DFT results

r²SCAN predicts that V3MoC4 (I4/mmm, tetragonal) has an atomic volume of 9 A^3/atom.

PET-OMat-S (machine-learned potential) gives Ni4Zn5 (I4/mmm, tetragonal) an atomic volume of 12 A^3/atom.

HSE06 predicts that In6GaAs7 (R3) has an atomic volume of 28 A^3/atom.

SevenNet-0 (machine-learned potential) predicts that Ga5Al3N4P4 (R3m, rhombohedral) has an atomic volume of 16 A^3/atom.

PET-OMat-S (machine-learned potential) gives CaSnS2 (P4/mmm) an atomic volume of 24 A^3/atom.

rVV10 gives C8H4N2 (P21/c) (at 0.5 GPa) an atomic volume of 11 A^3/atom. In experiments on C8H4N2 (P21/c) at ambient pressure, the volume is 11.77 Å³/atom (293 K, diffraction).

PBEsol predicts that Zr2CoPtCu2Sn2 (P-4m2, tetragonal) has an atomic volume of 16 A^3/atom.

SevenNet-0 (machine-learned potential) gives Ti5Co4Cu (P4/mmm, tetragonal) an atomic volume of 13 A^3/atom.

r2SCAN+D3(BJ) gives CSe2 (P42/mnm, tetragonal) (at a pressure of 0.5 GPa, P41212 starting geometry) an atomic volume of 29 A^3/atom.

PBEsol gives WMoO6 (Cmmm, orthorhombic) an atomic volume of 15 A^3/atom.

PBEsol predicts that AgCu3 (C2/m, monoclinic) has an atomic volume of 13 A^3/atom.

r²SCAN predicts that Mg3Pd4Ga2 (P-3m1, trigonal) (biaxial ε∥ = +1.2%, (0001) plane) has an atomic volume of 16 A^3/atom.

r2SCAN+D3(BJ) gives C10H16N2O2 (P-1, triclinic) (at 1 GPa) an atomic volume of 7 A^3/atom. In the lab, C10H16N2O2 (P-1) at ambient pressure shows a volume of 8.25 Å³/atom (150 K, diffraction).

PET-OMAD-S+D3(BJ) (machine-learned potential) predicts that YOBr (P4/nmm, tetragonal) (remark: doubtful: it relaxed to a cell whose proportions differ from the given one's by over 8%) has an atomic volume of 18 A^3/atom.

PET-OMat-S (machine-learned potential) gives Ba2SnAl (R3m, rhombohedral) an atomic volume of 44 A^3/atom.

HSE06+D3(BJ) predicts that C10H10Cl2HgN6O2 (P-1, triclinic) (at 6 GPa) has an atomic volume of 9 A^3/atom. As measured, C10H10Cl2HgN6O2 (P-1) at ambient pressure has a volume of 11.54 Å³/atom (298 K, diffraction).

PBEsol gives Ag2Al2STe3 (P1, triclinic) (P1 atomic arrangement with 42% mixed pairs) an atomic volume of 27 A^3/atom.

r2SCAN+D3(BJ) predicts that C6H4F4I2N2 (P-1, triclinic) has an atomic volume of 15 A^3/atom. As measured, it has a volume of 15.10 Å³/atom (180 K, diffraction).

r²SCAN gives CaAg2Ge2 (I4/mmm) (+4.5% biaxial strain in the (001) plane) an atomic volume of 21 A^3/atom. As measured, unstrained CaAg2Ge2 (I4/mmm) has a volume of 20.49 Å³/atom (diffraction).

LDA gives RuMn (P4/mmm) an atomic volume of 12 A^3/atom.

MACE-MPA-0 (machine-learned potential) predicts that KLiSn4Br10 (I422, tetragonal) has an atomic volume of 33 A^3/atom.

r²SCAN predicts that Co2BiSbO6 (R-3, rhombohedral) (FM) has an atomic volume of 13 A^3/atom.

PET-OMat-S (machine-learned potential) gives HfZr4Zn5 (P4/mmm, tetragonal) (uniaxial strain ∥ [100]: -0.8%) an atomic volume of 18 A^3/atom.

HSE06 gives Au2NiSn (P4/nmm, tetragonal) (remark: doubtful: it relaxed to a cell whose proportions differ from the given one's by over 8%) an atomic volume of 17 A^3/atom.

PBEsol predicts that FeCo3Au3 (Cm, monoclinic) (uniaxial strain ∥ [100]: +1.5%) has an atomic volume of 14 A^3/atom.

MACE-MPA-0 (machine-learned potential) predicts that LiCd2GaS4 (I-4) has an atomic volume of 23 A^3/atom.

PET-OMat-S (machine-learned potential) predicts that Zr2RhNiCu2In2 (P-4m2, tetragonal) has an atomic volume of 17 A^3/atom.

PET-OMat-S (machine-learned potential) gives WTiCrC3 (P-6m2, hexagonal) (P-6m2 atomic arrangement with 0% mixed pairs) an atomic volume of 10 A^3/atom.

PBEsol predicts that Fe3Al2Si (P-3m1) (-1% biaxial strain in the (0001) plane) has an atomic volume of 11 A^3/atom.

MACE-MPA-0+D3(BJ) (machine-learned potential) gives Cu2ZnIn2Se5 (Cm, monoclinic) an atomic volume of 24 A^3/atom.

rigid-ion Morse (force field) predicts that BaZnO2 (P3121) (-1.6% biaxial strain in the (10-10) plane) has an atomic volume of 17 A^3/atom. When unstrained BaZnO2 (P3121) is measured, the volume is 16.84 Å³/atom (diffraction).

HSE06 predicts that BaHfAsPO8 (Cm, monoclinic) has an atomic volume of 16 A^3/atom.